First-principles data

According to HSE06 hybrid DFT, 2H-SnS2 (P-3m1) (at 4.5 GPa) has a theoretical VBM–CBM gap of 1.47 eV. In experiments on SnS2 (2H, P-3m1) at ambient pressure, the band gap is 2.2 eV (indirect).

According to DFT-LDA, ordered GaSe0.5S0.5 (P-6m2, hexagonal) (ε_biax = -1.2% in the (0001) plane) has a theoretical VBM–CBM gap of 1.24 eV.

According to r2SCAN meta-GGA, magnesium tin oxide (MgSnO2) (P4/nmm, tetragonal) has a theoretical VBM–CBM gap of 2.27 eV.

At the PBE0@PBE level, MgZnO2 (P3m1) shows a theoretical VBM–CBM gap of 4.22 eV. In the lab, Mg0.5Zn0.5O (alloy) shows a band gap of 4.5 eV (film, metastable solid solution).

According to HSE06@PBE, thallium silver selenide (TlAg3Se2) (C2/m, monoclinic) has a theoretical VBM–CBM gap of 1.06 eV.

According to DFT (PBEsol), Au2CdSiS4 (I-42m, tetragonal) (under an applied pressure of 4 GPa) has a theoretical VBM–CBM gap of 0.20 eV.

According to AM05, NbN (Fm-3m) (on the lattice of ZrN) has a theoretical VBM–CBM gap of 0.00 eV. In the lab, unstrained NbN (Fm-3m) shows a band gap of 0 eV (a metal, no gap).

At the PBE+D3(BJ) level, CdI2-type titanium dibromide (P-3m1, trigonal) (using the TiTe2 cell parameters) shows a theoretical VBM–CBM gap of 0.00 eV.

According to HSE06@PBE, GaAlN2 (Pmn21) (at 6 GPa) has a theoretical VBM–CBM gap of 4.53 eV.

At the BLYP level, MnZnPI (Cm, monoclinic) (under biaxial strain of +2.25% in the (010) plane, other dimensions fixed) shows a theoretical VBM–CBM gap of 0.00 eV.

According to DFT-LDA, B2 HfCo (Pm-3m, cubic) (remark: not the ground state) has a theoretical VBM–CBM gap of 0.00 eV.

At the DFT (PBEsol) level, Ti3AlN (Pm-3m) (+1.5% biaxial strain in the (001) plane) shows a theoretical VBM–CBM gap of 0.00 eV.

According to r2SCAN+rVV10, PbReS2Se2 (P3m1, trigonal) (under an applied pressure of 6 GPa) has a theoretical VBM–CBM gap of 0.00 eV.

According to DFT (PBE), intermetallic Mn3Pt (P63/mmc, hexagonal) (+4.5% strain along the [1-100] axis, no transverse cell relaxation) has a theoretical VBM–CBM gap of 0.00 eV. As measured, unstrained Mn3Pt (cubic L1_2, Pm-3m) has a band gap of 0 eV (metallic, no gap).

At the DFT (PBEsol) level, Sb3As (R-3m) (+3% biaxial strain in the (0001) plane) shows a theoretical VBM–CBM gap of 0.00 eV.

At the HSE06 hybrid DFT level, KLaZr2Se6 (P4/mmm) (remark: doubtful: the step to a band edge, which was taken from another method's bands, may not hold here) shows a theoretical VBM–CBM gap of 0.44 eV.